Calculated properties

hcp Pt (space group P63/mmc) (+4.5% biaxial strain in the (0001) plane, other dimensions held) was studied in GGA-PBEsol, where its DOS within ~0.2 eV of EF equals 2.381 states/eV per atom, its Fermi-surface average of vF equals 2.934 10⁵ m/s, its elastic strain energy equals 109.0 meV per atom and its avg. in-plane stress (+ = tension) equals 21.83 GPa.

YSc2In2N5 (space group I4mm) was studied in r²SCAN, where its a-axis lattice constant equals 3.300 angstrom, its cell length c equals 23.27 angstrom, its crystal density equals 6.272 g cm⁻³ and its average nearest-neighbor distance equals 2.275 angstrom.

SiGe (space group No. 166) (constrained to the SiSn lattice) was studied in PET-MAD-S 1.6 (machine-learned potential), where its single-crystal elastic constant C44 equals 35.60 GPa.

Within GGA-PBE, Ba3ZrTi2O9 (space group Pmm2) (+3.6% biaxial strain in the (001) plane, other dimensions held) (remark: doubtful) is found to have an orientationally averaged effective hole mass (harmonic average) of 1.410 m_0.

GeS (germanium monosulfide) (space group No. 160) was studied in vdW-DF-C09, where its average volume per atom equals 20 Å³/atom. In the lab, GeS (Pnma) shows a volume of 20.48 Å³/atom (diffraction).

wurtzite CdS (space group P63mc) (+2.4% uniaxial strain along [0001], other dimensions held) was studied in PBE+D3, where its theoretical Eg (direct) equals 1.084 eV. In the lab, unstrained CdS (P63mc) shows a band gap of 2.42 eV (bulk).

Sr₃AsBi (space group No. 221) (at 1.5 GPa) was studied in GGA-PBEsol, where its average volume per atom equals 37 Å³/atom.

Within PBE0, Cu3TaSe2S2 (space group Cmm2) (+2% biaxial strain in the (001) plane) is found to have a theoretical band gap Eg of 3.3 eV.

zinc-blende AlP (space group F-43m) was studied in GGA-PBEsol, where its theoretical band gap Eg equals 1.4 eV. As measured, it has a band gap of 2.45 eV (300 K, indirect absorption edge).

B1 potassium iodide was studied in revPBE+D3(BJ), where its average volume per atom equals 44 Å³/atom. In experiments on it, the volume is 43.78 Å³/atom (diffraction).

Within LDA, CoNiCu₂ (space group No. 156) ((0001) biaxial strain, ε = -1%) is found to have a DOS within ~0.2 eV of EF of 0.928 states/eV per atom, a Fermi-surface average of vF of 3.164 10⁵ m/s, a near-EF spin polarization of -63.70 % and a maximum site-projected spin moment of 1.679 μ_B.

Within GFN1-xTB (tight binding), Al₂PAs (space group No. 160) ((0001) biaxial strain, ε = +2.4%) is found to have an elastic strain energy of 10.54 meV per atom and an avg. in-plane stress (+ = tension) of 3.141 GPa.

Zr₃C₂ (space group No. 194) was studied in MACE-MPA-0 (machine-learned potential), where its wavenumber of the lowest-lying optical phonon at the Brillouin zone centre (negative if imaginary) equals -36.06 cm^-1.

Within WC, CoNiGeSi (space group No. 99) (constrained to the PtNiGeSi lattice) is found to have a magnetic moment of 0.1 μB/atom.

Within GGA-PBEsol, MgWO₄ (magnesium tungsten oxide) (space group No. 141) is found to have a ΔEf of -2.4 eV atom⁻¹. In the lab, MgWO4 (monoclinic, P2/c) shows a formation enthalpy of -1515.9 kJ/mol (298.15 K).

Ag (space group Fm-3m) (+2% uniaxial strain along [001], other dimensions held) was studied in EAM (force field), where its elastic strain energy equals 2.684 meV per atom and its uniaxial stress σ (positive in tension) equals 2.461 GPa.

Ag₃SBr (silver sulfide bromide) (space group No. 146) was studied in r²SCAN (remark: doubtful), where its Br-site bond length averaged over the 6 nearest neighbours equals 3.044 angstrom.

TaNb₂VO₁₀ (space group No. 38) was studied in GGA-PBE (remark: doubtful), where its orientationally averaged effective hole mass (harmonic average) equals 3.087 m_0.

GaAlP2 (space group P3m1) (+1.5% uniaxial strain along [11-20]) was studied in GFN1-xTB (tight binding), where its average volume per atom equals 22 Å³/atom.

Within r²SCAN, Cu₂InGaO₄ (space group No. 164) (remark: doubtful) is found to have an orientationally averaged effective hole mass (harmonic average) of 3.083 m_0.

Zr₃GeO₈ (space group No. 115) was studied in MACE-MPA-0+D3(BJ) (machine-learned potential), where its wavenumber of the lowest-lying optical phonon at the Brillouin zone centre (negative if imaginary) equals -151.6 cm^-1.

Fe₂PdNi (space group No. 123) ((001) biaxial strain, ε = +3%) was studied in GGA-PBEsol, where its εzz (z normal to the (001) plane) equals -2.987 %.

Within r²SCAN+D3(BJ), ZnSn₃O₄ (space group No. 107) (ε_[001] = +2%, uniaxial) is found to have an average volume per atom of 17 Å³/atom.

Cr5Te8 (space group P-3m1) was studied in GGA-PBE, where its DOS within ~0.4 eV of EF equals 0.439 states/eV per atom, its near-EF spin polarization equals 67.87 % and its maximum site-projected spin moment equals 3.081 μ_B.